Calculated properties

DFT (PBEsol) gives B2 FeRh (Pm-3m) (-1.5% biaxial strain in the (001) plane) a cell volume per atom of 12.9 Å^3/atom. In the lab, unstrained FeRh (Pm-3m) shows a volume of 13.41 Å³/atom (diffraction).

PBE+D3(BJ) gives 1T-stannic sulfide (uniaxially strained by -2% along [11-20]) an ε(0) of 15.5. Experiment gives unstrained SnS2 (P-3m1) a static permittivity of 6.2 (along c, infrared reflectivity).

SevenNet-0 (machine-learned potential) predicts that La3Ir4Fe4B6 (Fmm2) has a cell volume per atom of 13.4 Å^3/atom.

DFT (PBEsol) gives Tl2OsCl3Br3 (Fmm2) (+3.6% (001) biaxial strain) a cell volume per atom of 27.4 Å^3/atom.

revTPSS gives aluminum orthoniobate (AlNbO4) (I-4m2) (remark: doubtful: it includes the strain energy of another functional's geometry) an enthalpy of formation of -2.61 eV/atom.

DFT (r2SCAN) predicts that LaScP (I4/mmm) (remark: doubtful: the average over energy may be far from the value at the Fermi level itself, and can even change the other way) has a N(E) within ~0.2 eV of E_F of 1.196 states/eV per atom.

DFT (PBE) predicts that TaRuCoAl (P4mm) has a N(E) within ~0.2 eV of E_F of 0.560 states/eV per atom and a mean carrier speed at the Fermi energy of 2.931 10⁵ m/s.

r²SCAN+D3(BJ) predicts that arsenous iodide (AsI3) (R-3) has a lattice parameter a of 7.193 Å, a lattice parameter c of 20.66 Å, a theoretical density of 4.904 g/cm3, a mean nearest-neighbour distance of 2.669 Å, a distance from arsenic to the closest atom in its first coordination shell of 2.669 Å and a maximum distance from As to its first-shell neighbors of 3.211 Å. In the lab, it shows a = 7.19, c = 21.36 Å (trigonal, D0_5 type) and a density of 4.73 g/cm³ (hexagonal, 298 K).

DFT (PBEsol) gives B2 caesium chloride a cell volume per atom of 33.7 Å^3/atom. In the lab, it shows a volume of 35.04 Å³/atom (diffraction).

DFT (r2SCAN) predicts that Sr2HfSnO6 (I4/m) has a cell volume per atom of 13.5 Å^3/atom.

GFN1-xTB (tight binding) predicts that SnSi7C8 (P3m1) (uniaxially strained by -2% along [0001]) has a calculated lowest direct band-gap energy E_dir of 2.659 eV.

DFT (PBEsol) gives VPt3 (Pm-3m) a C12 of 214.8 GPa, a C44 of 154.6 GPa, a maximum local spin moment of 1.377 μ_B, a Poisson's ratio (Hill) of 0.303, a polycrystalline longitudinal sound velocity of 4.924 km/s and a transverse wave speed c_T in a polycrystalline solid of 2.619 km/s. In experiments on VPt3 (phase not stated), the ordered moment is 1 μB (for V, 1.7 K, atomically ordered).

DFT (PBE) gives Al4PAs3 (Amm2) a calculated band gap E_g of 1.34 eV.

RPBE predicts that YPdScO4 (I4mm) (remark: doubtful: it includes the strain energy of another functional's geometry) has an enthalpy of formation of -2.44 eV/atom.

DFT (PBEsol) predicts that Ga (Cmce) (-4.5% biaxial strain in the (001) plane) (remark: without LO-TO splitting) has a top zone-centre optical mode of 251 cm^-1. As measured, unstrained Ga (Cmce) has a highest zone-centre phonon of 246 cm⁻¹ (Raman scattering).

Stillinger-Weber (force field) gives Cd6S5Se (Cm) (+1% (001) biaxial strain) a cell volume per atom of 25.6 Å^3/atom.

DFT (r2SCAN) predicts that Cd3MgS2Se2 (Cmm2) has a transverse wave speed c_T in a polycrystalline solid of 1.908 km/s and a Debye temperature from elastic constants of 214.9 K.

DFT (LDA) gives Ni4GeSi3 (Pm) (uniaxially strained by +1.5% along [001]) a N(E) within ~0.2 eV of E_F of 0.283 states/eV per atom, a total energy per atom referenced to zero strain of 1.369 meV atom⁻¹ and a uniaxial tensile stress (negative in compression) of 2.242 GPa.

PET-MAD-S 1.6 (machine-learned potential) gives LaGaAlSb3 (P3m1) a Hill shear modulus of 18.24 GPa, a polycrystalline Young's modulus (Hill) of 47.70 GPa, a C11 of 68.68 GPa, a C12 of 18.83 GPa, a C13 of 27.64 GPa and a C33 of 92.92 GPa.

SevenNet-l3i5+D3(BJ) (machine-learned potential) predicts that ZrTi3O8 (P2/m) (-2% (010) biaxial strain) has a cell volume per atom of 10.9 Å^3/atom.

PET-OMat-S (machine-learned potential) predicts that In4Al2As3Sb3 (P3m1) (uniaxial [11-20] strain of +1.6%, laterally clamped) has a total energy per atom referenced to zero strain of 1.890 meV atom⁻¹ and a uniaxial tensile stress (negative in compression) of 1.227 GPa.

r²SCAN+rVV10 gives Sn2HfSiO8 (P2) (on the lattice of Sn2GeSiO8) a direction-averaged hole mass m_h (harmonic mean) of 2.090 mₑ.

DFT (LDA) gives Sr2SnTiO6 (Pmm2) (remark: doubtful: it includes the strain energy of another functional's geometry) an enthalpy of formation of -3.07 eV/atom.

PBE+rVV10L predicts that Y6ScInN8 (P2/m) (+0.5% (001) biaxial strain) has a CBM effective mass of 0.24 mₑ.